When monoclinic Bi₂Ni₃Sn₂ (Cm) is calculated with DFT (PBE), the formation energy from the elements is -0.01 eV/atom. We ran PET-OMat-S (machine-learned potential) on tetragonal Ag₂InSn (P4/mmm) and found that its mean atomic volume is 21.7 Å^3/atom. We ran GW (G₀W₀@PBE) on LaScO3 (P3m1) (at 4 GPa) and found that its calculated energy band gap is 5.43 eV. Measurements on LaScO3 (Pnma) at ambient pressure find a band gap of 6.0 eV (onset of optical conductivity). When rhombohedral ordered AlAs₀.₅Sb₀.₅ (R3m) is calculated with PBE+D3, the CBM effective mass is 0.10 m_0. We ran PW91 on TaW3 (Fm-3m) and found that its calculated energy band gap is 0.00 eV. When triclinic GeN₄Si₂ (P1) is calculated with DFT (PBEsol), the lowest zone-center optical phonon frequency (negative if imaginary) is 143.4 1/cm, the orientationally averaged electronic relative permittivity εr,∞ is 4.600 and the long-wavelength index of refraction (isotropic average) is 2.145. When tetragonal ordered Sc₀.₈In₀.₂N (I4/m) is calculated with LAK, the CBM effective mass is 0.52 m_0. When orthorhombic ordered Ge₀.₅Si₀.₅O₂ (Cmmm) (same cell size and shape as SnSiO₄) is calculated with revTPSS, the calculated energy band gap is 1.14 eV.